Simulation summary

WS2, neutral S-on-W antisite in a sheet, 36-atom cell / PBEsol / ionization energy: 5.30 eV
Cd2SnO4 (Pbam), (010) surface, 10.0 Å film / PBEsol / ionization energy: 5.97 eV
InGaAlN3 (P21), (001) surface, 14.6 Å film / HSE06@PBE / ionization energy: 6.92 eV
wurtzite aluminium nitride (P6_3mc, no. 186), (10-10)-oriented surface, 8.1 Å slab / HSE06@PBE / ionization energy: 6.51 eV [lab value: AlN (P63mc): ionisation energy 9.5 eV (air-exposed epitaxial film, unchanged after sputter and anneal, synchrotron ARUPS)]
SnGeSb2Te5 (Cm), (010) surface, 6.2 Å film / LDA / ionization energy: 4.79 eV
trigonal AgCuCl2 (P3m1, no. 156), (11-20)-oriented surface, 7.9 Å slab / PBE / ionization energy: 5.46 eV
SnSSe, two-dimensional (2D) nanosheet / r2SCAN (remark: doubtful) / ionization energy: 6.41 eV
CaC2-II (C2/c), (010) surface, 4.1 Å film / PBE0@PBE / ionization energy: 7.19 eV
monoclinic Bi3SbTe6 (Cm, no. 8), two-dimensional (2D) nanosheet, 2-layer / r2SCAN+rVV10 (remark: doubtful) / ionization energy: 5.15 eV
monoclinic AlTaO4 (aluminium tantalate) (C2/m, no. 12), (001)-oriented surface, 6.1 Å slab / PBEsol / ionization energy: 6.88 eV
CdCl2-type cadmium(II) bromide (R-3m, no. 166), two-dimensional (2D) nanosheet, 3-layer / LDA / ionization energy: 7.21 eV
MgS (magnesium sulphide), (001)-oriented film, ca. 10 Å thick, outermost magnesium exchanged for tin / PBE / ionization energy: 4.24 eV
trigonal MgCdSe2 (P3m1, no. 156), (11-20)-oriented surface, 8.6 Å slab / AM05 / ionization energy: 6.10 eV
orthorhombic GeSiO4 (Cmmm, no. 65), (100)-oriented surface, 15.3 Å slab / PBE / ionization energy: 7.93 eV
wurtzite CdSe (P63mc), (10-10) surface, 3.8 Å film / HSE06@PBE / ionization energy: 6.22 eV [lab value: CdSe (P63mc): ionisation energy 6.62 eV (photoemission)]
rhombohedral Mg2Pt3O8 (R-3m, no. 166), (0001)-oriented surface, 9.7 Å slab / PBE / ionization energy: 7.01 eV